Computed values

## LiMgP in R-3m
WC results
harmonic average of the effective mass of holes over crystal directions: 0.417 m₀

## Al1 Ge1 Ni2 in P4/mmm
PET-OMat-S (machine-learned potential) results
remark: doubtful: the cell and its end members may not have kept one structure
NiAl–NiGe mixing energy (Pm-3m endmembers as reference): -2.942 meV per atom

## barium triselenide in Cmcm
PBEsol+D3(BJ) results
V/N: 30.0 Å^3/atom
lab value: BaSe3 (P-421m): volume 28.15 Å³/atom (diffraction)

## Ba1 O8 P2 Zr1 in P-3m1
GGA-PBEsol results
stiffness matrix element C44: 42.94 GPa
ν<sub>H</sub>: 0.257
longitudinal acoustic velocity (polycrystalline average): 5.674 km s⁻¹
S-wave velocity of the polycrystalline material: 3.247 km s⁻¹
Θ<sub>D</sub> (elastic): 436.0 K

## Ba2 O6 Ru1 Sc1 in Fm-3m
HSE results
remark: not the ground state; doubtful: differences from other cells or methods may come from unequal k-meshes, smearings or other settings
largest atomic spin magnetic moment: 1.629 μ_B
lab value: ordered moment 2.04 μB (for Ru, 3 K, neutron powder diffraction)

## I3 K1 Li2 in P-4m2, under an applied pressure of 4 GPa
BEEF-vdW results
V/N: 30.1 Å^3/atom

## HfZr4Se10 in P-3m1
rVV10 results
heat of formation: -1.31 eV atom⁻¹

## Fe3 Hf1 Ru3 Si3 Zr2 in Imm2
MACE-MPA-0 (machine-learned potential) results
V/N: 14.1 Å^3/atom

## Bi3 Ga1 Sn1 Zn1 in C2
AM05 results
V/N: 34.6 Å^3/atom

## Al6As5Sb in P-4m2, at 2 GPa
r²SCAN results
lowest zone-center optical phonon frequency (negative if imaginary): 58.17 1/cm
orientation-averaged phonon thermal conductivity at room temperature: 49.29 W/mK
basal-plane (⊥ c) lattice thermal conductivity at room temperature: 57.17 W/mK
c-axis lattice thermal conductivity at room temperature: 33.54 W/mK
κ<sub>l</sub>,avg (300 K, no isotope scattering): 49.72 W/mK

## CaHe2ZrF6 in Fm-3m
HSE results
computed bandgap: 9.25 eV

## As3 P1 Sc4 in Cmmm, uniaxially strained by +3% along [010], zero transverse strain
PET-OMat-S (machine-learned potential) results
remark: without LO-TO splitting
highest Γ-point phonon frequency: 280 1/cm

## ScIr2Ga in Fm-3m, +1% biaxial strain in the (110) plane
SCAN+rVV10 results
V/N: 14.7 Å^3/atom

## Zr2WS2Se4 in P3m1
GFN1-xTB (tight binding) results
remark: doubtful: it relaxed to a cell whose proportions differ from the given one's by over 8%
lowest zone-center optical phonon frequency (negative if imaginary): -82.25 1/cm

## Al1 Cr1 S3 in Cmc2<sub>1</sub>
optPBE-vdW results
V/N: 19.9 Å^3/atom

## orthorhombic platinum monogermanide, -0.75% isotropic strain within the (100) plane
SevenNet-0 (machine-learned potential) results
V/N: 16.8 Å^3/atom
lab value: unstrained PtGe (Pnma): volume 16.14 Å³/atom (diffraction)

## Bi1 Li2 Rb4 Sb1 in Amm2
HSE12 results
computed bandgap: 1.23 eV

## Mn2 Si1 W1 in Ama2
HSE results
B<sub>0</sub>: 286 GPa

## ilmenite-type ZnTiO3 in R-3
DSH results
computed E<sub>g</sub> (direct): 5.718 eV
lab value: band gap 3.1 eV

## Al3 N7 Y4 in R3m
HISS results
average electron effective mass: 0.38 m₀

## YScAl2N4 in P4/mmm
r²SCAN results
theoretical density: 4.567 g/cm3
average nearest-neighbor distance: 2.229 Å
cell length a: 4.460 Å
c: 4.457 Å
average nearest-neighbor distance at the 6-coordinate Al site: 2.229 Å

## L21 MnPd<sub>2</sub>In, under an applied pressure of 10 GPa
DFT-LDA results
V/N: 14.4 Å^3/atom

## Ge1 Si1 Ti2 in P2/m
HSE results
S-wave velocity of the polycrystalline material: 2.825 km s⁻¹
Θ<sub>D</sub> (elastic): 381.9 K

## Ba1 O4 Sr1 in Pmmn, (2,2) superlattice
GGA-PBEsol results
heat of formation: -1.94 eV atom⁻¹